Simulation summary

Q: What does DFT (r2SCAN) give for tetragonal silicon(IV) sulfide in #122 (uniaxial strain ε = -1.5% along [001])?
A: The theoretical band-gap energy is 3.6 eV.

Q: What does DFT (r2SCAN) give for La2AgSn in Fm-3m?
A: The density of states within about 0.2 eV of the Fermi energy is 0.995 states/eV per atom, the average band velocity magnitude at EF is 2.177 10⁵ m/s, the orientationally averaged unscreened plasma frequency is 2.684 eV and the ρ × λ (directional average) is 22.32 10⁻¹⁶ Ω m².

Q: What does DFT (PBEsol) give for V3NbRu2 in #123?
A: The E_form is -0.2 eV/atom.

Task: estimate the DFT (r2SCAN) result for ZrTiTa2Mo6 in #38 (biaxially strained by -1% in the (001) plane).
Answer: a-axis lattice constant 3.169 angstrom, b 4.590 angstrom, lattice parameter c 22.66 angstrom, density ρ 10.85 g/cm³, average nearest-neighbor distance 2.724 angstrom and shortest Mo–X distance (X in the first shell) 2.658 angstrom

Q: What does PBEsol+DMFT give for SnPdTe3S in #8?
A: The theoretical band-gap energy is 0.0 eV.

Q: What does AM05 give for Sr2Ru4Si2AsP in #38 (uniaxial strain ε = -3% along [010])?
A: The density of states within about 0.2 eV of the Fermi energy is 0.481 states/eV per atom and the σ (uniaxial, tension positive) is -7.922 GPa.

Q: What does DFT (PBEsol) give for MnPt2Ga in #123 (remark: not the ground state)?
A: The E_form is -0.5 eV/atom.

Task: estimate the DFT (r2SCAN) result for KMg2InSe2S2 in #42.
Answer: frequency of the highest optical mode at Γ in the computed cell 319.1 cm-1

Task: estimate the hybrid DFT (HSE06) result for SrCa3Cd2O6 in #5.
Answer: frequency of the highest optical mode at Γ in the computed cell 478.7 cm-1 and mixing enthalpy with respect to C2/m SrCa5O6 and C2/m SrCd5O6 -10.69 meV atom⁻¹

Task: estimate the AM05 result for Al2AsSb in #156.
Answer: lowest optical-branch frequency at the BZ center (negative for an imaginary mode) 54.32 cm-1

Q: What does MACE-MPA-0 (machine-learned potential) give for RbAlBiH in P3m1?
A: The frequency of the highest optical mode at Γ in the computed cell is 1464 cm-1.

Q: What does hybrid DFT (HSE06) give for Cu3Ti-type Cu3Sn (biaxially strained by -3.6% in the (010) plane)?
A: The theoretical band-gap energy is 0.0 eV.
In the lab, unstrained Cu3Sn (Cmcm) shows a band gap of 0 eV (metallic, no gap).

Q: What does HISS+SOC give for Cu2CdGeTeSSe2 in #8?
A: The theoretical band-gap energy is 1.4 eV.

Task: estimate the DFT (PBEsol) result for CsCd4P2As in #123.
Answer: directional harmonic mean hole mass ⟨1/mh*⟩⁻¹ 0.167 mₑ, shear modulus (VRH average) 16.89 GPa, Young's modulus E in the Hill approximation 43.04 GPa, single-crystal elastic constant C11 80.73 GPa and single-crystal elastic constant C12 16.02 GPa

Q: What does DFT (PBEsol) give for Ni5SiAs in #123 (uniaxial strain ε = -0.5% along [001]) (remark: without LO-TO splitting)?
A: The maximum zone-center phonon frequency (no LO-TO splitting) is 329 cm-1.

Task: estimate the HSE06+BSE result for wolframite-type gallium orthoniobate.
Answer: electron–hole binding energy of the lowest direct excitonic state 0.477 eV and refractive index at λ = 589 nm from the Bethe–Salpeter equation 2.367

Task: estimate the DFT (PBEsol) result for PdNi8 in #139 (remark: without LO-TO splitting).
Answer: maximum zone-center phonon frequency (no LO-TO splitting) 281 cm-1

Task: estimate the LDA+U result for Pb2HfTiO6 in #8.
Answer: volume 14 Å^3/atom

Task: estimate the hybrid DFT (HSE06) result for TiCr5 in #12 (-2.4% equibiaxial strain in (010), other strain components zero).
Answer: lowest optical-branch frequency at the BZ center (negative for an imaginary mode) 221.5 cm-1

Task: estimate the hybrid DFT (HSE06) result for BaNiZnAl2 in #107.
Answer: theoretical band-gap energy 0.0 eV

Q: What does rVV10 give for monoclinic gallium monotelluride in #12 (uniaxial strain ε = +3% along [010])?
A: The volume is 32 Å^3/atom.
In the lab, unstrained GaTe (C2/m) shows a volume of 29.94 Å³/atom (diffraction).

Task: estimate the r2SCAN+rVV10 result for SrPb3O4 in #107.
Answer: density ρ 8.377 g/cm³, average nearest-neighbor distance 2.322 angstrom, a-axis lattice constant 5.829 angstrom, average bond length from Pb to its 4 closest atoms 2.314 angstrom and average bond length from Sr to its 4 closest atoms 2.415 angstrom

Q: What does AM05 give for Nb2Ir3 in #71?
A: The E_form is -0.4 eV/atom.

Q: What does HISS give for Cd4SnS5 in #139?
A: The volume is 21 Å^3/atom.

Q: What does DFT (PBEsol) give for BeZn4SeTe4 in #160?
A: The volume is 26 Å^3/atom.

Task: estimate the DFT (LDA) result for Ba2SrZn2 in P-3m1.
Answer: density of states within about 0.2 eV of the Fermi energy 1.031 states/eV per atom

Q: What does DFT (LDA) give for Zn2ScSn in P4/mmm?
A: The E_form is -0.4 eV/atom.

Q: What does vdW-DF2 give for LiZnH3 in #167?
A: The directional harmonic mean hole mass ⟨1/mh*⟩⁻¹ is 2.051 mₑ, the shear modulus (VRH average) is 14.02 GPa, the Young's modulus E in the Hill approximation is 34.97 GPa, the frequency of the highest optical mode at Γ in the computed cell is 1633 cm-1, the polycrystalline Poisson's ratio ν (Hill average) is 0.247 and the longitudinal sound speed in the polycrystalline material is 4.213 km/s.

Task: estimate the rVV10 result for Hf2ZrS4Te2 in #156.
Answer: bulk modulus B0 34 GPa

Task: estimate the r2SCANh result for TlScS2 in #194.
Answer: theoretical direct gap Eg,dir 2.638 eV

Q: What does PET-OMat-S (machine-learned potential) give for Pt2AgZn in #123 (remark: without LO-TO splitting)?
A: The maximum zone-center phonon frequency (no LO-TO splitting) is 206 cm-1.

Q: What does r2SCAN+SOC give for BaCu2Ga in #12?
A: The volume is 22 Å^3/atom.